Simulation summary

With BLYP, we obtain for L12 Pt3Fe [Pm-3m] a volume per atom of 16 A^3/atom. Experimentally, Pt3Fe (Pm-3m) has a volume of 14.42 Å³/atom (diffraction). With BEEF-vdW, we obtain for iron pyrite (ferrous disulfide) a volume per atom of 13 A^3/atom. In the lab, it shows a volume of 13.24 Å³/atom (diffraction). With PBE0, we obtain for GaZrPd2 [Fm-3m] a volume per atom of 16 A^3/atom. Calculations on KAg2SbS3 [P-1] with optB88-vdW yield a volume per atom of 25 A^3/atom. In the lab, it shows a volume of 24.70 Å³/atom (293 K, diffraction).